crystal	space group	case	theory	remark	calculated band gap [eV]	experiment
Y2ScAlN4	C2/m	(010) surface, 6.5 Å film	HSEsol	doubtful: the cells may differ in a second way, such as a distortion that only some of them made, so their differences needn't come from the stated change	1.87	-
Ca₃In₂Mg₂ (010)	Immm	10.0 Å film	r2SCAN	-	0.00	-
alpha-Si₂U	-	-	PBEsol	-	0.00	-
InAlSe2	Cc	(010) surface, 13.0 Å film	HSE06	-	1.71	-
monoclinic O₂Zr (001)	-	5.2 Å film	HSE06@PBE	-	5.86	bulk O2Zr (P21/c): band gap 5.5 eV
wurtzite AlP	P63mc	(11-20) surface, 11.6 Å film	r2SCAN	-	2.23	bulk AlP (F-43m): band gap 2.45 eV (300 K)
MoV₁₀ (100)	C2/m	15.9 Å film	HSE06	-	0.00	-
Al₂As₃B	Imm2	-	HISS+SOC	-	1.68	-
MoNi2	-	(001) film, about 11 Å thick, with Pt for the outermost Ni	SG4	-	0.00	-
Ga8SiGe3O4	C2	-	HSE06	-	0.00	-
Mg₂SrZn₂ (100)	I4/mmm	8.8 Å film	HSE06	-	0.00	-
hexagonal H₃O₃Tb	-	-	r2SCAN	-	0.48	-
ordered Cs₁.₅K₀.₅AgSb₀.₅As₀.₅	Pm	-	DD-PBE0	-	1.84	-
Cu₄HfZn₄	I4/mmm	-	HSE06	-	0.00	-
MoRh₂Ti₃ (10-10)	P-3m1	3.8 Å film	HSE06	-	0.00	-
Hf4InC2As	P-6m2	-	HSE06	-	0.00	-
BaBi2O6	P-31m	(10-11) surface, 3.7 Å film	r²SCAN+rVV10	-	1.61	bulk BaBi2O6 (PbSb2O6 type, P-31m): band gap 1.93 eV
AlAu₅ (10-10)	P-62m	17.2 Å film	HSE12s	-	0.00	-
RbTlAu2I4	I222	(001) surface, 8.7 Å film	HSE06	-	3.86	-
CdCl₄K₂ (100)	C2/m	11.5 Å film	optB88-vdW	-	3.65	-
MoSeTe₅Ti₂	Cm	-	HSE06	-	0.00	-
InMg₂N	R-3m	-	r2SCAN	-	0.00	-
Pd₅Rh (010)	Cmmm	17.4 Å film	HSE06	-	0.00	-
O₆PtSrTe (11-20)	P312	10.5 Å film	LDA	-	0.57	-
PtZn	Pmmn	-	HSE12s	-	0.00	-
Ga₂Ni₄SrY₂ (010)	C2/m	6.1 Å film	HSE06	-	0.00	-
MnNb₈ (100)	I4/mmm	19.3 Å film	optB88-vdW	-	0.00	-
NbWMo4	Cmm2	-	HSE12s+SOC	-	0.00	-
ordered AlP₀.₈As₀.₂ (010)	Cm	5.8 Å film	HSE06	-	1.05	-
CaNiSi₂ (001)	Cmcm	7.8 Å film	LDA	-	0.00	-
PdTl₆	P4/mmm	-	HSE06	-	0.00	-
CoGa₃Ti₂ (10-10)	P6₃/mmc	4.3 Å film	HISS	-	0.00	-